DFT results

compound  space group  theory  volume per atom [Å³/atom]  measured
Li2ZnSiO4  Pmn21  r2SCAN  10.1  -
Ge1 S5 Sc5  C2/m  r2SCAN  19.9  -
B2 Ga1 O6 Sc1  R-3  r2SCAN  9.3  -
β-Cu2V2O7  C2/c  r2SCAN  13.3  volume = 13.30 Å³/atom (diffraction)
O8 Se2 V1 Y1  Aem2  r2SCAN  12.9  volume = 12.89 Å³/atom (298 K, diffraction)
Fe1 O11 P3 Si1  R-3c  r2SCAN+U  12.3  volume = 12.10 Å³/atom (diffraction)
Nd3FeO6  Cmc21  r2SCAN+U  15.0  -
Na2SrP4O12  P4/nbm  r2SCAN  12.7  volume = 12.74 Å³/atom (diffraction)